DFT results

chalcopyrite AgInTe2 | r²SCAN | V/N: 34.1 Å3/atom [expt.: volume = 33.02 Å³/atom (diffraction)]
ZrRe15O32 [C2, #5] | r²SCAN | volumetric mass density: 11.13 g/cc | ΔE vs. competing phases: 56 meV/atom | atomisation energy per atom: 6.02 eV per atom
Ni6OsZn [Fm-3m, #225], (111) surface | r²SCAN | surface energy σ: 2.14 J/m^2
NaCo2S2 [Pnma, #62] | r²SCAN | volumetric mass density: 4.19 g/cc | ΔE vs. competing phases: 94 meV/atom | atomisation energy per atom: 3.89 eV per atom | electronic DOS g(EF): 0.25 per eV per atom
Ti2Ga5Ge [P4/nmm, #129] | r²SCAN | volumetric mass density: 6.92 g/cc | ΔE vs. competing phases: 25 meV/atom | atomisation energy per atom: 3.79 eV per atom | electronic DOS g(EF): 0.27 per eV per atom
CsCu2NbSe2S2 [P-4, #81] | HSE06 | computed electronic band gap: 2.64 eV
HgBe2Te3 [Cc] | HSE06 | computed Eg (direct): 2.29 eV | computed band-gap energy (incl. SOC): 1.82 eV
Pb2TiOF6 [P1, #1] | r²SCAN | formation enthalpy: -2.97 eV per atom
La2Pd3Ga2 [Cmcm], (131) surface | r²SCAN | surface energy σ: 1.10 J/m^2
WMoO6 [P21, #4] | r2SCAN+U | volumetric mass density: 5.90 g/cc
Sc2TaC2 [P-3m1, #164], (0001) surface | r²SCAN | surface energy σ: 1.30 J/m^2
NaGaSi [P4/nmm, #129], (001) surface | r²SCAN (remark: on (001), O next to Na, H to Si) | r2SCAN energy of H2O fragments coadsorbed on neighboring sites: -0.45 eV
Bi3Cu4O4S4 [I4/mmm, #139] | r2SCAN+rVV10 | net magnetization: 0.00 μ_B/atom
RbGd2H2S2 [R-3m, #166] | r²SCAN | bulk modulus: 52 GPa
MnAu3Sn4 [P63mc, #186], (0001) surface | RPBE | DFT (RPBE) adsorption energy for H*: 0.18 eV | energy of adsorption of CO (GGA-RPBE): -0.02 eV | RPBE adsorption energy difference ΔE_H − ΔE_CO: 0.19 eV
MgAl2O4 [Cmcm], (130) surface, against: GaN | r²SCAN | ionization potential (semilocal DFT): 5.85 eV | χ (semilocal DFT): -0.37 eV